DFT results

Formula  Space group  Theory  Result  experiment
Ir8Li3Si8Ta5Ti3  #160  r2SCAN meta-GGA  formation energy -0.86 eV per atom  -
O4SnW  #14  r2SCAN meta-GGA  shear modulus 30 GPa; Young's modulus 76 GPa  -
Mn11O21Ta4  #165  r²SCAN+U  formation energy -2.50 eV per atom  -
calcite-type BInO3  -  r2SCAN meta-GGA  bulk modulus 174 GPa  bulk modulus 158 GPa (synchrotron powder XRD in a diamond anvil cell at room temperature)
F2O4Zn5  #8  DD-RSH-CAM with spin-orbit coupling  calculated band gap 4.21 eV  -
B3CN3  #9  HSE06 hybrid DFT  calculated band gap 1.83 eV  -
As15AuGa15I  #8  r²SCANh  volume 23.3 Å³ per atom  -
HfLuRu3Ti  #156  r2SCAN meta-GGA  volume 16.4 Å³ per atom  -